Calculated properties

La6TcO12 (R-3) | r2SCAN (remark: the magnetic order is undecided) | maximum local magnetic moment: 0.56 Bohr magnetons | spontaneous magnetization: 0.04 T | FM stabilisation energy against the most favourable competing order: 0.1 meV per magnetic atom
CoMn2V3O8 (R-3m) | r2SCAN (remark: the magnetic order is undecided) | maximum local magnetic moment: 3.87 Bohr magnetons | spontaneous magnetization: 0.00 T
Mn2RhTe2 (P-4m2) | r2SCAN (remark: the magnetic order is undecided) | maximum local magnetic moment: 4.25 Bohr magnetons | spontaneous magnetization: 0.96 T | magnitude of the spin polarization at the Fermi level: 74 % | FM stabilisation energy against the most favourable competing order: 1.8 meV per magnetic atom
IrRe7Te8Se8Cl32 (P1) | HSE06+D3 (remark: the magnetic order is undecided) | maximum local magnetic moment: 0.68 Bohr magnetons | spontaneous magnetization: 0.02 T | FM stabilisation energy against the most favourable competing order: 1 meV per magnetic atom
Ba2CeRuO6 (Fm-3m) | r2SCAN | maximum local magnetic moment: 1.15 Bohr magnetons | spontaneous magnetization: 0.00 T | FM stabilisation energy against the most favourable competing order: -9 meV per magnetic atom
Gd3Co (Pnma) | r2SCAN (remark: the magnetic order is undecided) | maximum local magnetic moment: 7.27 Bohr magnetons | spontaneous magnetization: 0.00 T | magnitude of the spin polarization at the Fermi level: 0.00 %
FeSi5O12 (P2) | r2SCAN+U (remark: the magnetic order is undecided) | maximum local magnetic moment: 3.31 Bohr magnetons | spontaneous magnetization: 0.20 T | FM stabilisation energy against the most favourable competing order: 0.0 meV per magnetic atom
TlAl7Cr7GeSb8O48 (Cmm2) | r2SCAN+U (remark: the magnetic order is undecided) | maximum local magnetic moment: 1.79 Bohr magnetons | spontaneous magnetization: 0.22 T | FM stabilisation energy against the most favourable competing order: 0.0 meV per magnetic atom
KFe10Ge4As (P4/m) | r2SCAN | maximum local magnetic moment: 2.81 Bohr magnetons | spontaneous magnetization: 1.26 T | magnitude of the spin polarization at the Fermi level: 27 % | FM stabilisation energy against the most favourable competing order: 94 meV per magnetic atom
K8HO3 (R-3m) | r2SCAN+rVV10 | maximum local magnetic moment: 0.03 Bohr magnetons | spontaneous magnetization: 0.02 T | magnitude of the spin polarization at the Fermi level: 17 %
LiUN2 (I41/amd) | r2SCAN | maximum local magnetic moment: 0.95 Bohr magnetons | spontaneous magnetization: 0.00 T | FM stabilisation energy against the most favourable competing order: -34 meV per magnetic atom
MnPd12Bi3 (P4/mmm) | r2SCAN (remark: the magnetic order is undecided) | maximum local magnetic moment: 4.28 Bohr magnetons | spontaneous magnetization: 0.22 T | magnitude of the spin polarization at the Fermi level: 6 % | FM stabilisation energy against the most favourable competing order: 1 meV per magnetic atom
NiCr3Ru4(BO3)8 (P1) | r2SCAN (remark: the magnetic order is undecided) | maximum local magnetic moment: 2.41 Bohr magnetons | spontaneous magnetization: 0.13 T | magnitude of the spin polarization at the Fermi level: 18 % | FM stabilisation energy against the most favourable competing order: -20 meV per magnetic atom
NiZr2Te2 (R-3m) | r2SCAN (remark: the magnetic order is undecided) | maximum local magnetic moment: 0.16 Bohr magnetons | spontaneous magnetization: 0.06 T | magnitude of the spin polarization at the Fermi level: 38 % | FM stabilisation energy against the most favourable competing order: 2 meV per magnetic atom
GdNi3 (P3m1) | r2SCAN | maximum local magnetic moment: 7.15 Bohr magnetons | spontaneous magnetization: 1.34 T | magnitude of the spin polarization at the Fermi level: 48 %; vs lab value: GdNi3 (R-3m): saturation moment per atom 1.64 μB
Ti2Si (Pnma) | r2SCAN (remark: the magnetic order is undecided) | maximum local magnetic moment: 0.60 Bohr magnetons | spontaneous magnetization: 0.00 T | magnitude of the spin polarization at the Fermi level: 0.00 % | FM stabilisation energy against the most favourable competing order: -1 meV per magnetic atom
CsLiCuBi (P-3m1) | r2SCAN+rVV10 (remark: the magnetic order is undecided) | maximum local magnetic moment: 0.03 Bohr magnetons | spontaneous magnetization: 0.02 T | magnitude of the spin polarization at the Fermi level: 21 %
La17ScZn18Si18 (P-62m) | r2SCAN (remark: the magnetic order is undecided) | maximum local magnetic moment: 0.08 Bohr magnetons | spontaneous magnetization: 0.02 T | magnitude of the spin polarization at the Fermi level: 7 %
Mn6Sc2O9 (P-31m) | r2SCAN | maximum local magnetic moment: 4.08 Bohr magnetons | spontaneous magnetization: 0.00 T | FM stabilisation energy against the most favourable competing order: -84 meV per magnetic atom
MgIn30TcSe40S8 (P1) | r2SCAN+rVV10 (remark: the magnetic order is undecided) | maximum local magnetic moment: 1.97 Bohr magnetons | spontaneous magnetization: 0.02 T | FM stabilisation energy against the most favourable competing order: 0.0 meV per magnetic atom
Ba2FeWO6 (Fm-3m) | r2SCAN | maximum local magnetic moment: 3.65 Bohr magnetons | spontaneous magnetization: 0.35 T | magnitude of the spin polarization at the Fermi level: 100 % | FM stabilisation energy against the most favourable competing order: 31 meV per magnetic atom; vs lab value: Ba2FeWO6 (I4/m): ordered moment 3.49 μB (for Fe, 10 K, neutron powder diffraction)
CaMnCrO4 (Pc) | r2SCAN+U | maximum local magnetic moment: 3.35 Bohr magnetons | spontaneous magnetization: 0.00 T | FM stabilisation energy against the most favourable competing order: -20 meV per magnetic atom
Co4IrPt4 (I4/mmm) | r2SCAN | maximum local magnetic moment: 2.25 Bohr magnetons | spontaneous magnetization: 1.03 T | magnitude of the spin polarization at the Fermi level: 50 % | FM stabilisation energy against the most favourable competing order: 8 meV per magnetic atom
RbSr2GdSn12O16 (P1) | r2SCAN (remark: the magnetic order is undecided) | maximum local magnetic moment: 6.87 Bohr magnetons | spontaneous magnetization: 0.13 T | FM stabilisation energy against the most favourable competing order: 0.0 meV per magnetic atom